Calculated properties

- AcTc$_2$Si$_2$ [No. 139]: DFT-PBE volume 19.5 Å³/atom
- KYCu2O4 [P4/mmm]: DFT (r2SCAN) volume 13.0 Å³/atom
- BaAl(BO$_3$)F$_2$ (BABF) [No. 190]: DFT (r2SCAN) volume 12.1 Å³/atom [expt.: BaAl(BO3)F2 (P63/m): volume = 12.12 Å³/atom (diffraction)]
- Cs$_2$LiAlCl$_6$ [No. 164]: r²SCAN+rVV10 volume 26.1 Å³/atom
- ThGeS [No. 129]: DFT (r2SCAN) volume 22.6 Å³/atom [expt.: ThGeS (I4/mmm): volume = 22.18 Å³/atom (diffraction)]
- SbS2 [P-3m1]: DFT-PBEsol volume 23.1 Å³/atom
- Cd$_3$I$_4$BrCl [No. 59]: r²SCAN+rVV10 volume 33.0 Å³/atom
- LaAu2Cd [Fm-3m]: DFT-PBE volume 23.6 Å³/atom
- Li7NiMo2O10 [P-1]: DFT (r2SCAN) volume 8.8 Å³/atom
- WFeP$_2$ [No. 194]: DFT (r2SCAN) volume 13.4 Å³/atom
- CaPa2N4 [Fd-3m]: DFT (r2SCAN) volume 17.5 Å³/atom
- K$_2$PdBi [No. 63]: r²SCAN+rVV10 volume 32.4 Å³/atom
- K$_2$CuAlH$_6$ [No. 225]: DFT (r2SCAN) volume 10.9 Å³/atom
- ferroelectric tin thiohypodiphosphate: DFT (r2SCAN) volume 24.7 Å³/atom [expt.: volume = 22.86 Å³/atom (diffraction)]
- ordered K$_{0.5}$Na$_{0.5}$Cl [No. 166]: r²SCAN+rVV10 volume 25.7 Å³/atom
- Mg$_2$P$_2$Se$_6$ [No. 3]: r²SCAN+rVV10 volume 23.7 Å³/atom [expt.: Mg2P2Se6 (R-3): volume = 23.91 Å³/atom (diffraction)]
- SbAsO$_3$ [No. 61]: HSE06+D3 volume 16.0 Å³/atom [expt.: SbAsO3 (P21/c): volume = 16.22 Å³/atom (diffraction)]
- Ag$_2$GeP$_2$ [No. 122]: r²SCAN+rVV10 volume 19.0 Å³/atom
- Mg4Hg3P2 [I4/mmm]: DFT (r2SCAN) volume 21.4 Å³/atom
- Mn$_2$As (dimanganese arsenide) [No. 129]: r²SCAN+rVV10 volume 15.1 Å³/atom [expt.: volume = 14.86 Å³/atom (diffraction)]
- CaC$_2$O$_2$N$_2$ (calcium cyanate) [No. 148]: hybrid DFT (HSE06) volume 11.1 Å³/atom
- SmPdSn [No. 62]: DFT (r2SCAN) volume 22.9 Å³/atom [expt.: volume = 22.48 Å³/atom (diffraction)]
- NaBeAs [No. 194]: DFT (r2SCAN) volume 18.7 Å³/atom [expt.: volume = 18.85 Å³/atom (diffraction)]
- Na$_2$O$_2$ (sodium peroxide) [No. 189]: hybrid DFT (HSE06) volume 12.3 Å³/atom [expt.: volume = 12.48 Å³/atom (diffraction)]
- Ho$_3$Mg$_2$Si$_2$P$_2$ [No. 166]: DFT (r2SCAN) volume 22.3 Å³/atom
- SiAsH [Cmc21]: r²SCAN+rVV10 volume 17.5 Å³/atom
- LaYBi$_2$ [No. 166]: r²SCAN+rVV10 volume 33.7 Å³/atom
- VO(OH)$_2$ (vanadyl hydroxide) [No. 46]: r²SCAN+D4 volume 8.3 Å³/atom
- NiS (nickel(II) sulfide) [No. 160]: DFT (r2SCAN) volume 15.0 Å³/atom [expt.: volume = 14.02 Å³/atom (diffraction)]
- ScPt$_3$H [No. 221]: DFT (r2SCAN) volume 13.2 Å³/atom
- ordered Ba$_{0.25}$Sr$_{0.5}$Ca$_{0.25}$ [No. 123]: DFT (r2SCAN) volume 54.8 Å³/atom
- Ca4Pt3 [P4/mmm]: DFT (r2SCAN) volume 23.9 Å³/atom